Simulation summary

NaLaO2 (I41/amd), (110) surface, 5.1 Å film by HSEsol => calculated direct gap Eg,dir 2.313 eV
SiO2 (#20), (110) surface, 4.4 Å thick film by HSE06@PBE => calculated direct gap Eg,dir 7.472 eV [experiment: bulk SiO2 (P42/mnm): optical gap 8.75 eV (single crystal, 290 K, optical absorption threshold)]
Al3P2As (#44), (010) surface, 5.9 Å thick film by WC => calculated direct gap Eg,dir 0.580 eV
matlockite-type BiOCl by PBE+D3(BJ) => calculated direct gap Eg,dir 2.950 eV [experiment: smallest direct gap 3.5 eV (298 K, optical absorption)]
Te-I by r²SCAN => calculated direct gap Eg,dir 0.340 eV [experiment: band gap 0.33 eV]
CdZnSe2 (R3m), (11-20) surface, 6.1 Å film by LDA => calculated direct gap Eg,dir 1.571 eV [experiment: bulk CdZnSe2 (alloy, F-43m): band gap 2.1 eV (experimental value quoted from Adachi's 2009 compilation)]
CdZn4Se5 (#160), (11-20) surface, 6.2 Å thick film by PBE => calculated direct gap Eg,dir 1.755 eV [experiment: Cd0.2Zn0.8Se (alloy, zincblende, F-43m): band gap 2.37 eV (film, 300 K, spectroscopic ellipsometry)]
cubic ZnS, (110) surface, 3.8 Å thick film by LDA => calculated direct gap Eg,dir 2.857 eV [experiment: bulk ZnS (sphalerite, F-43m): band gap 3.6 eV]
KCl, (001)-oriented slab, with a thickness of about 12 Å by HSE06 => calculated direct gap Eg,dir 6.237 eV
Sn2GeSe6 (#162) by LDA (remark: doubtful: the gap is so narrow that the bands may be crossed or inverted) => calculated direct gap Eg,dir 0.329 eV
Hg2ZnSeTe2 (#44), (100) surface, 8.8 Å thick film by PBEsol => calculated direct gap Eg,dir 0.733 eV
cuprite-type Ag2O, (111) surface, 8.1 Å thick film by HSEsol => calculated direct gap Eg,dir 1.582 eV [experiment: bulk Ag2O (Pn-3m): band gap 1.2 eV (approximate value)]
rock-salt YN (Fm-3m), (001) surface, 7.4 Å film by HSE06@PBE => calculated direct gap Eg,dir 1.480 eV [experiment: bulk YN (Fm-3m): smallest direct gap 1.45 eV (powder, optical absorption edge)]
Janus SnSSe (P3m1), sheet, 2 layers by rev-vdW-DF2 => calculated direct gap Eg,dir 1.096 eV
Bi2Te3 (R-3m), sheet, 1 layer by HSE06 => calculated direct gap Eg,dir 1.833 eV [experiment: bulk Bi2Te3 (R-3m): smallest direct gap 0.18 eV]
Si3GeSn2 (#44) by r²SCAN => calculated direct gap Eg,dir 0.355 eV